First-principles data

1. Hf2CaBaO6 in P4/mmm: DFT (PBEsol) calculated density 7.579 g/cm^3, average distance from each atom to its closest neighbor 2.207 angstrom, lattice parameter along the a axis 4.104 angstrom, lattice constant c 8.203 angstrom, Hf-site bond length averaged over the 6 nearest neighbours 2.052 angstrom
2. Bi4S3Te3 in R3m, -2% uniaxial strain along [1-100]: PBE+D3(BJ) calculated direct band gap 0.309 eV [lab value: unstrained Bi2Te1.5S1.5 (alloy, R-3m): band gap 0.2 eV (ARPES at 10-80 K)]
3. Ge3Sn3N8 in Imm2: DFT (PBE) (remark: doubtful: the gap is so narrow that the bands may be inverted) electron effective mass m* 0.10 m_0
4. MoWTe4 in Pm, biaxial ε_∥ = +1%, (001) plane: DFT (PBE) density of states within about 0.4 eV of the Fermi energy 0.335 states/eV per atom
5. CrW7 in C2/m: RPBE density of states within about 0.2 eV of the Fermi energy 0.521 states/eV per atom
6. calcite-type GaBO3 in R-3c, (10-10) plane strained biaxially by +3%, remaining dimensions unchanged: DFT (r2SCAN) electron effective mass m* 0.51 m_0
7. W3Mo in Fm-3m, biaxial ε_∥ = +2%, (001) plane: optB88-vdW V/N 16.4 A^3/atom
8. Cr3NbC4 in C2/m, magnetic ordering: ferromagnetic: DFT (PBE) lattice parameter along the a axis 9.757 angstrom, lattice parameter b 3.018 angstrom, lattice constant c 5.207 angstrom, calculated density 6.541 g/cm^3, average distance from each atom to its closest neighbor 2.007 angstrom, angle β between the conventional lattice vectors a and c 100.5 degrees
9. alpha-SnO in P4/nmm: PBE+D3(BJ) V/N 17.5 A^3/atom [lab value: volume 18.13 Å³/atom (296 K, diffraction)]
10. NiRuSi4 in R-3m: MACE-MPA-0 (machine-learned potential) G_Hill 18.15 GPa, Hill-averaged Young's modulus 52.38 GPa, single-crystal elastic constant C11 172.1 GPa, single-crystal elastic constant C12 139.0 GPa, single-crystal elastic constant C13 135.7 GPa, single-crystal elastic constant C33 234.9 GPa
11. WS2 in P63/mmc: DFT (LDA) one-third of the trace of the high-frequency dielectric tensor 11.87 [lab value: WS2 (3R, R3m): electronic permittivity 6.8 (along c, from reflectance at 0.83 um, at liquid-nitrogen temperature)]
12. GaAlPAs in Pmc21, applied [001]–[010] shear of +3.6%: PBE+D3(BJ) hole effective mass (harmonic mean over directions) 0.263 m_0